Calculations on Ag2Cu7 (Immm) with r²SCAN yield a lattice constant a of 2.717 Å, a lattice constant b of 3.306 Å, a lattice constant c of 25.70 Å, a density of 9.505 g/cm³, a mean distance to the nearest neighbour of 2.531 Å and a shortest distance between two atoms of 2.483 Å.
Calculations on CaNi2Zn3 (P6/mmm) with r²SCAN yield a lattice constant a of 8.913 Å and a lattice constant c of 4.025 Å. In experiments on CaNi2Zn3 (P6/mmm), a = 8.981, c = 4.066 Å (single crystal, 298 K, single-crystal X-ray diffraction).
With HSE06, we obtain for Y2ZrO5 (C2/c) a lattice constant a of 11.72 Å, a lattice constant b of 5.506 Å and a lattice constant c of 7.654 Å.
Calculations on Mg3Y3Au2Al (P31m) with r²SCAN (remark: doubtful: the k-mesh, or the interpolation on it, may be too coarse) yield a lattice constant a of 7.788 Å and a lattice constant c of 3.933 Å.
Calculations on TiAl2 (Cmmm) with r²SCAN yield a lattice constant a of 3.917 Å, a lattice constant b of 12.09 Å and a lattice constant c of 3.982 Å. As measured, it has a = 3.959, b = 12.094, c = 4.032 Å (diffraction, on the paper's own axes).
With r²SCAN, we obtain for Y8SiAs4S3 (R-3m) a lattice constant a of 8.108 Å and a lattice constant c of 19.81 Å.
Calculations on Y substituting for Sn in Ni3Sn (P63/mmc) (1 in 6) with r²SCAN yield a lattice constant a of 5.292 Å, a lattice constant c of 4.216 Å, a mean distance from the doped site to its 12 nearest neighbours of 2.713 Å and a change in volume per atom of 1.997 %.
Calculations on Al substituting for Ni (site 5 of 5) in Co3Ni5Cu2 (P3m1) (20% Al) with r²SCAN yield a lattice constant a of 2.520 Å, a lattice constant c of 20.27 Å, a mean distance from the doped site to its 12 nearest neighbours of 2.524 Å and a change in volume per atom of 3.434 %.
Calculations on Na2Ca2C3O9 (Amm2) with HSE06 yield a lattice constant a of 4.953 Å, a lattice constant b of 11.04 Å and a lattice constant c of 7.151 Å. When it is measured, a = 4.947, b = 11.032, c = 7.108 Å (diffraction, on the paper's own axes).
Calculations on HfCu8In3 (Cm) with r²SCAN yield a lattice constant a of 8.600 Å, a lattice constant b of 4.967 Å and a lattice constant c of 8.639 Å.
Calculations on Cu-site Pd (PdCu) in stannite CZGeSe (I-42m) (1-in-8 replacement) with r²SCAN yield a lattice constant a of 5.573 Å, a lattice constant c of 11.32 Å, a mean distance from the doped site to its 4 nearest neighbours of 2.473 Å and a change in volume per atom of 0.837 %.
Calculations on Ga substituting for Sn in SnGe3Se3Te (R3m) (1 in 4) with r²SCAN yield a lattice constant a of 4.021 Å, a lattice constant c of 43.38 Å, a mean distance from the doped site to its 3 nearest neighbours of 2.739 Å and a change in volume per atom of -2.278 %.
Calculations on Nb-site Co (CoNb) (4-fold site) in γ-Nb4N3 (I4/mmm) (25% Co doping) with r²SCAN yield a lattice constant a of 4.339 Å, a lattice constant c of 8.234 Å, a mean distance from the doped site to its 4 nearest neighbours of 2.060 Å and a change in volume per atom of -6.914 %.
With HSE06, we obtain for Cd3BeS2Te2 (Pm) a lattice constant a of 7.296 Å, a lattice constant b of 4.227 Å, a lattice constant c of 7.438 Å, a density of 5.136 g/cm³, a mean distance to the nearest neighbour of 2.415 Å and a mean distance from Cd to its 4 nearest neighbours of 2.667 Å.
With r²SCAN, we obtain for Ba-site Ca (CaBa) in LiBa2RuO6 (Fm-3m) (1-in-8 replacement) a lattice constant a of 8.011 Å, a mean distance from the doped site to its 12 nearest neighbours of 2.772 Å and a change in volume per atom of -1.860 %.
Calculations on Ag-site Pd (PdAg) in Au2AgSn (P4/mmm) (1-in-8 replacement) with r²SCAN yield a lattice constant a of 3.648 Å, a lattice constant c of 5.763 Å, a mean distance from the doped site to its 10 nearest neighbours of 2.898 Å and a change in volume per atom of -0.615 %.